DFT (PBE) run on ordered Si0.5Sn0.5 (I-4m2, No. 119) finished: electronic density of states near the Fermi level (within about 0.2 eV) = 0.417 states/eV per atom, mean carrier speed at the Fermi energy = 12.24 10⁵ m/s
MACE-MPA-0 (machine-learned potential) run on CdInAlO4 (R3m), -1.5% uniaxial strain along [0001] finished: energy difference ΔE with respect to the unstrained lattice = 1.762 meV per atom, uniaxial normal stress (compression negative) = -2.945 GPa
DFT (PBEsol) run on ordered W0.5Mo0.5S2, 2D sheet finished: a-axis length = 3.144 Å, cell parameter along the b axis = 5.446 Å, average nearest-neighbor distance = 2.393 Å, height difference Δz between the highest and lowest atoms = 3.124 Å
GW (G₀W₀@PBE) run on rock-salt barium monotelluride (Fm-3m, No. 225), ε_[111] = -1.5%, uniaxial finished: theoretical smallest valence-to-conduction band gap at the same k-point = 2.894 eV
r2SCAN meta-GGA run on Si7Ge3Sn4 (R3m), at 1.5 GPa finished: atomic volume = 24 Å³/atom
WC run on Nb (columbium) (Im-3m, No. 229) finished: electronic density of states near the Fermi level (within about 0.2 eV) = 1.492 states/eV per atom, mean carrier speed at the Fermi energy = 5.689 10⁵ m/s
DFT (PBE) run on AgCu3Se2 (R-3m, No. 166) finished: formation energy = 0.0 eV atom⁻¹
SevenNet-0 (machine-learned potential) run on ordered Mg0.5Zn0.5SnO2 (P4mm, No. 99) (remark: doubtful: it includes the strain energy of another functional's geometry) finished: formation energy = -1.5 eV atom⁻¹
DFT (PBE) run on B2NP (R3m), -0.75% biaxial strain in the (0001) plane finished: lowest zone-centre optic mode frequency (negative when imaginary) = 297.5 cm-1
DFT (PBEsol) run on C40 NbSi2 (P6422), +1.5% uniaxial strain along [1-100] finished: atomic volume = 15 Å³/atom; vs expt.: unstrained NbSi2 (P6222): volume 14.60 Å³/atom (diffraction)
revPBE run on InTaCl8 (P2) (remark: doubtful) finished: electron effective mass m* = 2.34 mₑ
DFT (PBE) run on Ca2MgF6 (P-3m1) finished: formation energy = -3.7 eV atom⁻¹
CHGNet 0.3.0+D3(BJ) (machine-learned potential) run on ordered MoSe0.5Te1.5 (P3m1, No. 156), +0.75% isotropic strain within the (0001) plane finished: atomic volume = 23 Å³/atom
RPBE run on ordered Ba0.5Sr0.5ZrO3 (Amm2, No. 38) (remark: doubtful) finished: directional harmonic mean hole mass ⟨1/mh*⟩⁻¹ = 1.341 mₑ
HSE06@PBE run on Cd3Pb2Se4Te (Cm, No. 8) finished: theoretical VBM–CBM gap = 1.6 eV
MACE-MPA-0 (machine-learned potential) run on LiZnC12 (P6/mmm, No. 191), -0.8% isotropic strain within the (11-20) plane (remark: doubtful: it relaxed to a cell whose proportions differ from the given one's by over 8%) finished: energy difference ΔE with respect to the unstrained lattice = 1.627 meV per atom, mean in-plane stress (negative in compression) = -2.736 GPa